Computed values

compound & space group & case & theory & remark & result & experiment \\
\hline
CsCl-type RuSi & - & - & RPBE & - & volume per atom 13 Å^3/atom & - \\
CuP$_2$ & P2$_1$/c & ε_[010] = +1.6%, uniaxial & PET-OMAD-S+D3(BJ) (machine-learned potential) & - & volume per atom 15 Å^3/atom & unstrained CuP2 (P21/c): volume 16.14 Å³/atom (diffraction) \\
GeS & R3m & (0001)-plane biaxial strain: -2% & GW (G0W0 from LDA) & doubtful: the gap is so narrow that the bands may be crossed or inverted & computed energy band gap 0.1 eV & unstrained GeS (orthorhombic): band gap 1.6 eV (indirect) \\
GeSb$_2$SnTe$_5$ & Cm & +2% uniaxial deformation along [001], cell otherwise fixed & r2SCAN & - & average nearest-neighbor distance 2.861 angstrom; smallest first-neighbour distance of tellurium 2.718 angstrom; largest Te–ligand distance in the first coordination shell 3.489 angstrom & - \\
ScSbSTe2 & R3m & on the lattice of InSbSTe2 & WC & - & average electron effective mass 0.33 m₀ & - \\
C$_4$HfNbTa$_2$ & I4/mmm & (110)-plane biaxial strain: +1.5% & PET-MAD-S 1.6 (machine-learned potential) & - & volume per atom 12 Å^3/atom & - \\
AlMoW & Imm2 & 4 GPa & WC & - & density of electronic states g(E) within roughly 0.2 eV on either side of the Fermi level 0.634 states/eV per atom; average band velocity magnitude at E$_F$ 4.898 10⁵ m/s & - \\
ordered Pd$_2$In$_{0.5}$Ga$_{0.5}$ & P$\bar{6}$m2 & - & MACE-MPA-0 (machine-learned potential) & - & volume per atom 16 Å^3/atom & - \\